When N₂₁Si₁₇ (C2/m) is calculated with r²SCAN, the cell volume per atom is 11 Å^3/atom.
When Mg₁₃O₃₆Te₆Zn₅ (P1) is calculated with r²SCAN, the net spin moment is 0.0 μB per atom.
We ran the Wannier-Mott model (on r2SCAN's masses and permittivity) on CsPb2Nb3O10 (Pmc21) (remark: by the Wannier-Mott model) and found that its calculated exciton binding energy included in the optical gap is 0.30 eV.
We ran r²SCAN on cesium lithium scandium fluoride (Cs₂LiScF₆) (Fm3̄m) and found that its electronic contribution to the dielectric constant is 2.37, its lowest zone-center optical phonon frequency is -18 cm⁻¹ and its highest Γ-point phonon frequency including LO–TO splitting is 497 cm⁻¹.
We ran PBEsol on YMgPd₂ intermetallic (Fm3̄m) and found that its E_form is -0.8 eV/atom.
When calcium aluminum telluride (CaAl₂Te₄) (P4/nbm) is calculated with r2SCAN+rVV10, the ρ is 4.57 g cm⁻³, the energy above the convex hull of competing phases is 9 meV per atom and the cohesive energy E_c is 3.72 eV/atom.
We ran r²SCAN on As₂Cs₂O₆Zr (P3̄m1) and found that its cell volume per atom is 19 Å^3/atom.
We ran r2SCAN+D4 on copper scandium chloride (CuScCl₄) (I4₁/a) and found that its net spin moment is 0.0 μB per atom.
We ran r2SCAN+rVV10 on AgBiHgI6 (R3) and found that its E_form is -0.4 eV/atom.
We ran r²SCAN on palladium monohydride (R3m) and found that its electron-phonon resistivity at 300 K is 29 μΩ·cm.
When AsLa₂N₃O₄ (C2/m) is calculated with r2SCAN+rVV10, the minimum optical vibrational frequency is -68 cm⁻¹ and the highest Γ-point phonon frequency including LO–TO splitting is 2236 cm⁻¹.
We ran r2SCAN+rVV10 on tantalum germanide (Ta₂Ge) (I4/mcm) and found that its cell volume per atom is 17 Å^3/atom.
We ran r²SCAN on cesium bismuth zirconium oxide (Cs₂Bi₂ZrO₆) (R3̄m) and found that its ρ is 6.26 g cm⁻³, its energy above the convex hull of competing phases is 85 meV per atom and its cohesive energy E_c is 4.60 eV/atom.
Experiment gives HCl (Cmc21) a volume of 19.77 Å³/atom (diffraction). When orthorhombic hydrogen chloride is calculated with r2SCAN+D4, the cell volume per atom is 19 Å^3/atom.
When half-Heusler GaLiSn (F4̄3m) is calculated with PBEsol, the direction-averaged CLTE (PBEsol, full QHA, T = 300 K) is 20.7 10⁻⁶/K and the fraction of the positive thermal expansion canceled by negative-Grüneisen modes at 300 K (PBEsol) is 0.0 %.
When MgHg₅Zn₂ intermetallic (Amm2) is calculated with r²SCAN, the E_form is 0.0 eV/atom.
In the lab, CuS (P63/mmc) shows a cohesive energy of 670.2 kJ/mol, or 3.473 eV per atom (298 K). In the lab, CuS (covellite, P63/mmc) shows a density of 4.6 g/cm³. When CuS (F-43m) is calculated with r2SCAN+rVV10, the ρ is 4.66 g cm⁻³, the energy above the convex hull of competing phases is 16 meV per atom, the cohesive energy E_c is 3.88 eV/atom and the N(E_F) is 0.81 per eV per atom.
We ran r²SCAN on α-KNO3 (Pnma) and found that its electronic contribution to the dielectric constant is 2.08, its minimum optical vibrational frequency is 57 cm⁻¹, its highest Γ-point phonon frequency including LO–TO splitting is 1478 cm⁻¹ and its polar coupling factor 1/ε(∞) − 1/ε(0) is 0.243.
We ran r²SCAN on sodium niobium oxide (Na₂Nb₄O₁₁) (P1) and found that its E_form is -2.8 eV/atom.
We ran HSE06 on Ba2AcN2Cl (P-3m1) and found that its calculated smallest valence-to-conduction band separation at the same k-point is 1.40 eV and its calculated band gap including spin-orbit coupling is 1.27 eV.
When double perovskite Ba₂O₆SbY (Fm3̄m) is calculated with r²SCAN, the hole effective mass in the heaviest direction is 2.19 mₑ, the separation ΔE between the top valence band and the next lower band at the hole band edge is 0.00 eV, the smallest splitting between the lowest and next conduction bands near the conduction band minimum is 0.48 eV and the minimum splitting between the top two valence bands near the VBM is 0.00 eV.
When TlBi3O4Br2 (Amm2) is calculated with HSE06, the calculated band gap is 2.3 eV.
In experiments on AgI (iodyrite, P63mc), the density is 5.7 g/cm³ (calculated from X-ray cell). In experiments on AgI (phase not stated), the cohesive energy is 109 kcal/mol (four-coordinate structure). When AgI (P63/mmc) is calculated with r²SCAN, the ρ is 6.71 g cm⁻³ and the cohesive energy E_c is 2.33 eV/atom.
We ran r²SCAN on GaAl intermetallic (Aem2) and found that its ρ is 4.12 g cm⁻³ and its N(E_F) is 0.127 per eV per atom.
When NaAgO2 (Cmcm) is calculated with an independent-particle absorption spectrum (r2SCAN, shifted to HSE06's gap), the ε_∞ (IPA) is 4.73, the zero-frequency birefringence at the independent-particle level is 0.804, the static refractive index in the independent-particle approximation is 2.18, the variation of the optical absorption onset with polarisation is 0.59 eV and the calculated optical absorption edge minus bandgap is 0.79 eV.
We ran r²SCAN on Ba₂F₂O₂ (C2/m) and found that its cell volume per atom is 18 Å^3/atom.
As measured, TaS2 (P63/mmc) has a density of 6.93 g/cm³ (2s, x-ray). As measured, TaS2 (phase not stated) has a cohesive energy of 5.87 eV per atom. When 2H-TaS2 (P63/mmc) is calculated with r2SCAN+rVV10, the ρ is 6.96 g cm⁻³, the energy above the convex hull of competing phases is -18 meV per atom and the cohesive energy E_c is 6.05 eV/atom.
We ran r²SCAN on yttrium thorium molybdenum oxide (Y₂Th₃MoO₁₂) (P4/nbm) and found that its ρ is 7.75 g cm⁻³, its energy above the convex hull of competing phases is 15 meV per atom and its cohesive energy E_c is 7.34 eV/atom.
When LiCdGa intermetallic (Cmcm) is calculated with r²SCAN, the calculated band gap is 0.0 eV.
We ran r2SCAN+rVV10 on Bi2ZrB2O8 (R-3m) and found that its calculated band gap is 3.4 eV.
As measured, BiAsO4 (P21/c) has a volume of 13.35 Å³/atom (diffraction). We ran r²SCAN on bismuth orthoarsenate (Pmn2₁) and found that its cell volume per atom is 15 Å^3/atom.
We ran r2SCAN, from the optical spectrum on thorium ruthenium phosphide (ThRuP) (Pnma) and found that its free-carrier plasma energy is 2.93 eV.